{"formula": "PtOF2", "sg": "Cc", "xc": "r2SCAN+rVV10", "volume [Å³/atom]": 11.5}
{"formula": "Cu8O16Sr3Y", "sg": "P-4", "case": "(110) surface plane", "xc": "r²SCAN", "surface energy [J/m2]": 1.25}
{"formula": "GeIr2O7", "sg": "P21/c", "xc": "r2SCAN+rVV10", "density [g/cm³]": 8.93, "energy above competing phases [meV/atom]": 51, "cohesive energy [eV/atom]": 5.04, "states at Fermi level [per eV per atom]": 0.26}
{"formula": "Cd2Na2O5Zr", "sg": "P-1", "xc": "G0W0 with the Wannier-Mott model (from r2SCAN)", "energy of the lowest direct exciton by G0W0 and the Bethe-Salpeter equation [eV]": 3.52}
{"formula": "Ca3NbO5", "sg": "P21/c", "xc": "PET-MAD, harmonic, on a structure that the potential relaxed and DFT didn't", "lowest optical phonon at Γ (negative if imaginary) by a learned potential [cm⁻¹]": 48, "highest phonon at Γ without the LO shift by a learned potential [cm⁻¹]": 676, "lowest phonon among the waves that double the cell (negative if imaginary) by a learned potential [cm⁻¹]": 32, "most imaginary phonon (negative, or 0 if there is none) by a learned potential [cm⁻¹]": 0, "top of the phonon spectrum by a learned potential [cm⁻¹]": 676, "mean phonon frequency by a learned potential [cm⁻¹]": 320}
{"formula": "CaMnAl2O6", "sg": "P3112", "xc": "r2SCAN+U", "largest atomic moment [μB]": 2.64, "magnetisation [T]": 0.00, "lead of parallel spins over the best other order [meV per magnetic atom]": -1}
{"formula": "BaMgSn2Se6", "sg": "I4/mcm", "xc": "r²SCAN", "volume [Å³/atom]": 32.8}
{"formula": "Cu3GaO6", "sg": "C2/m", "xc": "r²SCAN", "energy of formation [eV/atom]": -0.84}
{"formula": "Ga2S6SiZn", "sg": "P2", "xc": "r2SCAN+rVV10", "net moment [μB/atom]": 0.00}
{"formula": "Co13Cu5O24", "sg": "C2", "xc": "r2SCAN+U", "largest atomic moment [μB]": 2.46, "magnetisation [T]": 0.00, "lead of parallel spins over the best other order [meV per magnetic atom]": -9}
{"formula": "Si5Y", "sg": "P3", "xc": "r²SCAN", "volume [Å³/atom]": 20.5}
{"formula": "MgCdSi", "sg": "P63mc", "xc": "r²SCAN", "energy of formation [eV/atom]": 0.07}
{"formula": "Mn2O3", "sg": "Pnma", "xc": "r²SCAN", "largest atomic moment [μB]": 3.93, "magnetisation [T]": 0.00, "lead of parallel spins over the best other order [meV per magnetic atom]": -18.2, "observed": "Mn2O3 (Pbca): ordered moment = 3.5 μB (for Mn, 2 K, neutron powder diffraction)"}
{"formula": "Se5Sn3", "sg": "P-3m1", "xc": "r2SCAN+rVV10", "density [g/cm³]": 5.83, "energy above competing phases [meV/atom]": 21, "cohesive energy [eV/atom]": 3.42, "states at Fermi level [per eV per atom]": 0.12}
{"formula": "Cs3HO8Se2 phase III", "xc": "r²SCAN", "calculated band gap [eV]": 4.83}
{"formula": "Ge2TaSe4", "sg": "P-6m2", "xc": "r2SCAN+rVV10", "largest atomic moment [μB]": 0.29, "magnetisation [T]": 0.00, "size of the spin polarisation at Fermi level [%]": 0.00, "lead of parallel spins over the best other order [meV per magnetic atom]": -11}